Lattice constant a, by material and method

LuZrSb (I4/mmm): expt.: 4.178 Å (powder X-ray diffraction) | calculated: GGA-PBE 4.248 Å
La3Pt4 (R-3): expt.: 13.8 Å (rhombohedral Pu3Pd4-type, hexagonal setting, powder XRD) | calculated: r²SCAN 13.94 Å
rhabdophane-type CePO4: expt.: 7.06 Å (hexagonal); 7.07 Å (hexagonal) | calculated: GGA-PBEsol 7.134 Å
Cu2FeSnS4 (I-42m): expt.: 5.47 Å (stannite); 5.454 Å (tetragonal (stannite)); 5.46 Å (stannite, 300 K) | calculated: GGA-PBE 5.474 Å